Calculated properties

Boltzmann equation in PET-MAD, on a structure that the potential relaxed and DFT didn't gives Bi2Se2O9 (P-1, triclinic) (temperature: 300) a share of the lattice thermal conductivity that is tunnelling between modes at 300 K by the Boltzmann equation in a learned potential of 44.00 %, a share of the heat-carrying phonons' scattering that is by four-phonon collisions at 300 K by the Boltzmann equation in a learned potential of 19.0 %, a free path beyond which half of the heat is carried at 300 K by the Boltzmann equation in a learned potential of 3.4 nm, a lattice thermal conductivity along a at 300 K by the Boltzmann equation in a learned potential of 0.73 W/(m K), a lattice thermal conductivity along b at 300 K by the Boltzmann equation in a learned potential of 0.75 W/(m K) and a lattice thermal conductivity along c at 300 K by the Boltzmann equation in a learned potential of 0.67 W/(m K).

G0W0 with spin-orbit coupling predicts that HgTiO3 (R-3, rhombohedral) has a calculated band gap of 2.90 eV.

HSE06 gives ordered Mg0.5Zn0.5O (P-4m2, tetragonal) a calculated least direct gap of 3.70 eV. In experiments on Mg0.5Zn0.5O (alloy, P63mc), the band gap is 4.5 eV (film).

vdW-DF-cx gives RhSCl (P63mc, hexagonal) a volume of 19.1 Å³ per atom.